Calculated properties

When WCr10 (space group C2/m) is calculated with DFT-r2SCAN, the volume per atom is 11.8 Å^3/atom. When Co6 Cu2 Ir1 Ru6 (space group Cm) (ε_[001] = +1.6%, uniaxial) is calculated with DFT-HSE06 (remark: not the ground state), the theoretical VBM–CBM gap is 0.00 eV. We ran PET-OMAD-S (machine-learned potential) on Ir5 Mo1 Nb1 Ru1 (space group Pmm2) and found that its compression modulus is 310 GPa. When Al1 In5 P6 (space group Pm) (under biaxial strain of +2.25% in the (010) plane) is calculated with DFT-r2SCAN, the electron effective mass is 0.09 m0. We ran DFT-PBEsol on Ir5GaAl4 (space group P4/mmm) and found that its density of states within about 0.2 eV of the Fermi energy is 0.354 states/eV per atom, its G_Hill is 95.14 GPa, its aggregate Young's modulus Y (VRH) is 252.8 GPa, its C11 is 329.3 GPa, its C12 is 211.0 GPa and its C13 is 195.1 GPa. We ran HSE06+D3 on Li1 O2 Y1 (space group P4/nmm) (constrained to the LiBiO2 lattice) and found that its mean NN distance is 2.139 Å and its d_avg (Y site to first-shell neighbours) is 2.043 Å. We ran DFT-PBEsol on zinc antimonate (space group C2/m) and found that its electron effective mass is 0.20 m0. When Co1 Fe6 Rh1 (space group P-4m2) is calculated with MACE-MPA-0 (machine-learned potential), the minimum optical phonon frequency ω_min at the Γ point (imaginary modes negative) is 81.42 cm^-1. We ran GFN1-xTB (tight binding) on Al5 Ga1 P5 Sb1 (space group P3m1) and found that its volume per atom is 22.2 Å^3/atom. When Hf3 Ni4 V1 (space group P4/mmm) is calculated with MACE-MPA-0 (machine-learned potential), the minimum optical phonon frequency ω_min at the Γ point (imaginary modes negative) is 46.92 cm^-1. Experimentally, HfSe3 (P21/m) has an optical gap of 1.02 eV (ZrSe3 type, diffuse reflectance spectroscopy). When HfSe3 (space group P21/m) is calculated with r2SCAN+D3(BJ), the theoretical VBM–CBM gap is 0.53 eV. When As3 Ga7 P2 Sb2 (space group Cm) (P = 2 GPa) is calculated with DFT-r2SCAN, the unit-cell parameter a is 28.74 Å, the b-axis lattice constant is 4.022 Å, the cell parameter along the c axis is 5.672 Å, the density ρ is 5.263 g/cm³, the mean NN distance is 2.420 Å and the min. As–1NN distance is 2.430 Å. When O6 Pd1 Rh1 Sr1 (space group P312) is calculated with N12, the volume per atom is 13.7 Å^3/atom. We ran DFT-PBEsol on Pt1 Sn1 U1 (space group P-62m) (ε_[1-100] = +0.5%, uniaxial) and found that its unit-cell parameter a is 7.328 Å, its cell parameter along the c axis is 4.129 Å, its density ρ is 14.35 g/cm³, its mean NN distance is 2.854 Å, its min. Sn–1NN distance is 2.773 Å and its d_max from Sn to its first coordination shell is 2.780 Å. In experiments on unstrained NbS (P63/mmc), the volume is 15.42 Å³/atom (diffraction). We ran DFT-PBEsol on NiAs-type niobium monosulfide (ε_[1-100] = +3%, uniaxial) and found that its volume per atom is 15.3 Å^3/atom. When C16H11IO (space group P1) is calculated with DD-PBE0, the theoretical Eg (direct) is 3.930 eV. When orthorhombic iridium monosilicide (under biaxial strain of +1.5% in the (001) plane) is calculated with SCAN, the density of states within about 0.2 eV of the Fermi energy is 0.444 states/eV per atom. When Al5 Pd2 Pt1 (space group I4/mmm) (constrained to the Al5PtNi2 lattice) is calculated with PET-OMat-S (machine-learned potential), the G_Hill is 63.46 GPa, the aggregate Young's modulus Y (VRH) is 173.5 GPa, the C11 is 294.2 GPa, the C12 is 164.3 GPa, the C13 is 198.2 GPa and the C33 is 254.2 GPa. When B4 C1 Cl6 O1 (space group R3m) (P = 0.5 GPa) is calculated with HSE06+D3, the volume change is -6.544 %. We ran DFT-PBEsol on monoclinic barium bismuthate (space group C2/m) (P = 3 GPa) (remark: doubtful: the gap is so narrow that the bands may be crossed or inverted) and found that its theoretical Eg (direct) is 0.949 eV. When SrTiV2O8 (space group P-3) (on the lattice of SrGeV2O8) is calculated with DFT-r2SCAN, the mean NN distance is 1.798 Å and the mean distance d_avg of the 6 nearest atoms from the Ti site is 1.934 Å. When Mn2FeGa (space group F-43m) is calculated with PET-OMat-S (machine-learned potential), the compression modulus is 176 GPa. We ran DFT-PBEsol on Mo1 Pd4 Ti1 (space group C2/m) and found that its density of states within about 0.2 eV of the Fermi energy is 0.694 states/eV per atom, its G_Hill is 92.60 GPa, its aggregate Young's modulus Y (VRH) is 243.9 GPa, its ν_VRH is 0.317, its polycrystalline longitudinal sound velocity is 5.651 km/s and its transverse wave speed cT in a polycrystalline solid is 2.926 km/s. We ran DFT-r2SCAN on Cr1 Cs1 Se2 (space group R-3m) and found that its minimum optical phonon frequency ω_min at the Γ point (imaginary modes negative) is 59.68 cm^-1. When Co1 Ni2 Si4 (space group R-3m) is calculated with MACE-MPA-0 (machine-learned potential), the minimum optical phonon frequency ω_min at the Γ point (imaginary modes negative) is 110.9 cm^-1. We ran DFT-PBEsol on Cd2 Fe1 Se1 Te2 (space group C2/m) (remark: doubtful: the average over energy may be far from the value at the Fermi level itself, and can even change the other way) and found that its density of states within about 0.4 eV of the Fermi energy is 0.766 states/eV per atom. We ran MS0 on Fe1 Nb8 (space group Fmmm) (P = 4 GPa) and found that its theoretical VBM–CBM gap is 0.00 eV. When H4MnSb3NS6 (space group R3) (on the lattice of H4MnAs3NS6) is calculated with HISS, the theoretical VBM–CBM gap is 2.27 eV. When Cs1 Sc1 Te2 (space group P63/mmc) (constrained to the RbScTe2 lattice) is calculated with DFT (LDA), the hole effective mass (harmonic mean over directions) is 0.320 m0. When Cr1 Hf2 Zn1 (space group P4/mmm) is calculated with SCAN, the theoretical VBM–CBM gap is 0.00 eV. We ran DFT-PBEsol on FeCoSi (space group Pnma) (at 2.5 GPa) and found that its magnetic moment per atom is 0.20 μB per atom. We ran DFT-HSE06 on Ba1 Hg3 Mg2 O6 (space group C2/m) and found that its theoretical Eg (direct) is 3.356 eV.